compound  space group  case  observed  method  remark  result
cubic Li₂PdAl  #216  (110)-oriented surface, 10.8 Å thick layer  -  r2SCAN meta-GGA  -  work function 3.81 eV
SnGe2SeTe2  P3m1  neutral Ge vacancy (6-fold site), 24-atom cell, from the pure elements  -  DFT (PBEsol)  doubtful: it includes the strain energy of another functional's geometry  formation energy 0.83 eV
aluminum nitride  -  (001) thin film, approx. thickness 10 Å, Sc instead of the outermost Al  -  r2SCAN+rVV10  -  electron affinity 1.80 eV
Sb4S3Se3  Pmn21  sheet, 1 layer  -  r2SCAN+D3(BJ)  -  mean electron effective mass 0.25 electron masses
rutile tin dioxide  -  (100)-oriented surface, 7.2 Å thick layer  bulk SnO2 (rutile, P42/mnm): band gap 3.8 eV (powder, UV-vis-NIR diffuse reflectance)  HSE06@PBE  -  calculated band gap 2.86 eV
HfZr2CN2  P-3m1  -  -  DFT (PBEsol)  -  lattice constant a 3.240 Å; lattice constant c 7.918 Å
double perovskite Cs₂AgInF₆  -  oxygen substituting for fluorine, 16.7% O-doped  -  r2SCAN meta-GGA  -  net spin moment of the cell 1 μB; largest spin moment on one atom 0.434 μB
cubic Rb₂KAsCl₆  #225  -  -  DFT (PBEsol)  -  calculated band gap 3.37 eV
cubic TiNbCo₄  #216  neutral antisite titanium on the niobium sublattice, 24 atoms per supercell, pure elements as reference  -  DFT-LDA  -  formation energy -0.45 eV
monoclinic GST  #8  -  Ge2Sb2Te5 (hexagonal): optical gap 0.5 eV (indirect, r = 2, approximate, Tauc plot)  DFT (PBE)  -  calculated band gap 0.00 eV
cubic ScRu₃C  #221  -  -  DFT-LDA  doubtful  density of states within about 0.4 eV of the Fermi level 0.663 states/eV per atom
trigonal GeSSe  #156  2D slab, 2-layer  -  HSE06 hybrid DFT  -  calculated band gap 0.50 eV
orthorhombic titanium monosilicide  #65  (010)-oriented surface, 10.5 Å thick layer  -  PW91  -  density of states within about 0.2 eV of the Fermi level 0.718 states/eV per atom
AlB2-type zirconium diboride  -  tantalum substituting for zirconium, site fraction 1/8  -  MS2  -  density of states within about 0.4 eV of the Fermi level 0.141 states/eV per atom
hexagonal MoAl₅  #182  neutral molybdenum vacancy defect, supercell size: 48 atoms, chemical potential limit: Mo-rich  -  AM05  doubtful: it includes the strain energy of another functional's geometry  formation energy 3.23 eV
alpha-cristobalite SiO2  P41212  neutral H interstitial, 24-atom cell, Si-rich  -  DFT (PBE)  -  formation energy 2.45 eV